DFT results

B4Sb5Sc [I-4] / PET-MAD-S 1.6+D3(BJ) (machine-learned potential) / lowest optical-branch frequency at the BZ center (negative for an imaginary mode) 64.55 cm⁻¹
HfPdFeGa [I-4m2], +1.2% shear strain between [001] and [110] / MGGAC / net spin moment 0.00 μ_B/atom
epsilon-FeSi [P213] / r2SCAN (remark: without LO-TO splitting) / highest-frequency Γ mode without LO–TO splitting 489 cm⁻¹ [lab value: highest zone-centre phonon 436 cm⁻¹ (cubic B20, Raman scattering)]
Ba3HfSb6Zr2 [C2/m] / r²SCAN+SOC / DOS near EF (about ±0.4 eV) 0.232 states/eV per atom
Al2GaIr6Zn3 [Cmmm] / PBEsol / formation enthalpy -0.50 eV per atom
HfNb3O8 [Pmmm] / r2SCAN / DOS near EF (about ±0.4 eV) 0.421 states/eV per atom
Co3CuN [Pm-3m] / HSE06 / net spin moment 1.09 μ_B/atom
F6KRh [R-3] / BEEF-vdW / DOS near EF (about ±0.2 eV) 0.870 states/eV per atom / spin polarization near the Fermi level -100 % / max. atomic spin moment ms 1.172 μB
CGe4Si4Sn [I-4m2], +4.5% shear strain between [110] and [001] / PBEsol / calculated VBM–CBM gap 0.00 eV
Rh3Co4Pt [Pmm2] / r2SCAN / volume per atom 12.8 Å^3/atom
carbon ditelluride (CTe2) [Pbcn], at 2 GPa / PET-MAD-S 1.6+D3(BJ) (machine-learned potential) (remark: without LO-TO splitting) / highest-frequency Γ mode without LO–TO splitting 1040 cm⁻¹
Co3Ga2Ni [P-3m1] / PET-OMat-S (machine-learned potential) / G_Hill 62.26 GPa / aggregate Young's modulus Y (VRH) 167.5 GPa / C11 322.3 GPa / C12 135.9 GPa / C13 90.94 GPa / C33 346.9 GPa
Pt3Ni3Cd2 [Pmmm] / mBEEF (remark: doubtful: it includes the strain energy of another functional's geometry) / formation enthalpy -0.07 eV per atom
Ti5Ta [P-62m], -1.2% uniaxial strain along [0001] / PBEsol+SOC / volume per atom 16.9 Å^3/atom
Al5AuMoTa [Pmm2], +1% biaxial strain in the (100) plane, other dimensions held / r²SCAN+SOC / calculated VBM–CBM gap 0.00 eV
tantalum diarsenide (TaAs2) [C2/m], +2.25% shear strain between [010] and [001] / AK13 / reflectivity at 589 nm 47.67 % / index of refraction at 589 nm 4.700 / extinction coefficient at 589 nm 1.854 / index of refraction at 193 nm 1.710 / extinction coefficient at 193 nm 2.764